Calculations on monoclinic EuH2S2 in No. 11 with r2SCAN+rVV10 yield a crystal density of 3.88 g/cm3, an energy relative to competing phases of 66 meV/atom and a cohesive energy per atom of 3.70 eV per atom. With r2SCAN, we obtain for tetragonal BaF2 in No. 136 a cell volume per atom of 24 Å3/atom. Experimentally, BaF2 (Fm-3m) has a volume of 19.86 Å³/atom (diffraction). Calculations on trigonal Rb2SnTeO6 in No. 163 with HSE06 yield a computed Eg (direct) of 4.42 eV. With r2SCAN+U, we obtain for trigonal Rb2YTiCl6 in No. 164 a computed Eg (direct) of 1.05 eV. Calculations on hexagonal MnIr2B3 in No. 189 with r2SCAN yield a shear modulus of 132 GPa and a Young's modulus E of 345 GPa. Calculations on monoclinic Na2GeO3 in No. 15 (nonmagnetic calculation) with r2SCAN yield a formation energy per atom of -1.9 eV per atom. Calculations on tetragonal Li3Cu5Hf2S8 in No. 119 with PBE yield a magnetic moment per atom of 0.0 μ_B/atom. Calculations on tetragonal NbCrCo2Sb2 in No. 122 with PBE yield a magnetic moment per atom of 0.5 μ_B/atom. Calculations on tetragonal MnGaP2 in No. 122 with r2SCAN yield a formation energy per atom of -0.3 eV per atom. Calculations on ScPt2Al in P63/mmc with PBEsol, Reuss's bound at 300 K yield a PBEsol Reuss bulk modulus KR at 300 K of 158.7 GPa. Calculations on orthorhombic SmPtGe in No. 44 with PBE yield an electronic density of states at the Fermi level N(EF) of 0.65 per eV per atom. Calculations on rhombohedral BaHgO2 in No. 166 with r2SCAN yield a crystal density of 6.44 g/cm3 and a cohesive energy per atom of 3.82 eV per atom. With r2SCAN, we obtain for tetragonal ScNbGe in No. 129 a crystal density of 6.13 g/cm3 and an electronic density of states at the Fermi level N(EF) of 0.46 per eV per atom. With r2SCAN+rVV10, we obtain for tetragonal K2TlVSe4 in No. 121 a cell volume per atom of 29 Å3/atom. With HSE06, we obtain for orthorhombic HfF4 in No. 62 a computed Eg (direct) of 8.36 eV. Calculations on orthorhombic RbC8I in No. 44 with HSE06 yield a computed band-gap energy of 0.0 eV.